With r²SCAN+rVV10, we obtain for HfSr2S4 (space group P21/m) (remark: has imaginary modes; without LO-TO splitting) a top zone-centre optical mode of 411 1/cm.
With r²SCAN+U, we obtain for VNiO4 (space group C2/m) a one-dimensional rms displacement of Ni atoms at 0 K of 0.036 Å, a one-dimensional rms displacement of V atoms at 0 K of 0.037 Å and a one-dimensional rms displacement of O atoms at 0 K of 0.058 Å.
Calculations on ThSiSe (space group I4/mmm) with r²SCAN with spin–orbit coupling (remark: The undoped crystal's own electrons and holes change the coefficient by 10 μV/K or more up to 10²⁰ per cm³ at 300 K, up to 10²¹ at 600 K and up to 10²¹ at 900 K, and the second set's often at heavier doping and lower temperature too. Those values hang on the overlap, and on giving electrons and holes the same relaxation time. r2SCAN can close a real gap. HSE06 gives these bands no gap) yield an intrinsic carrier density at room temperature of 2.2e+20 cm^-3, an intrinsic carrier density at 600 K of 3e+20 cm^-3 and an intrinsic carrier density at 900 K of 4.2e+20 cm^-3.
Calculations on Al2CaSrSi2N6 (space group P1) (at 600 K) with r²SCAN yield a third-order force as a percentage of the second-order force for classical thermal displacements of 18, a percentage contribution of four-phonon processes to the scattering of heat-carrying phonons of 12 and a percentage contribution of tunneling to thermal conductivity of 11.
When GeS (Pnma) is measured, the electronic permittivity is 14.8 (along c) and the refractive index is 3.267 (at 589 nm). With r²SCAN and r²SCAN+rVV10, we obtain for GeS (space group Imm2) an electronic part of the relative permittivity (εel) of 8.06, an ε_ion of 4.44, an optical index n of 2.84, a birefringence magnitude of 0.370, a reflectance in the transparent region below the gap of 0.230 and an electronic contribution to the polarizability of 8.00 Å³ per formula unit.
Calculations on Al2Li3 (space group R-3m) with r²SCAN yield a median phonon energy weighted by contribution to the resistivity at 77 K of 18 meV.
Calculations on RhInSr3O6 (space group R-3c) (at 300 K) with r²SCAN yield a frequency at 50% cumulative lattice thermal conductivity of 68 1/cm and a frequency at 90% cumulative lattice thermal conductivity of 188 1/cm.
Calculations on Ni4MgCe (space group F-43m) with r²SCAN yield a mean Ce on-site force constant of 131 N/m, a mean Mg on-site force constant of 83 N/m and a mean Ni on-site force constant of 119 N/m.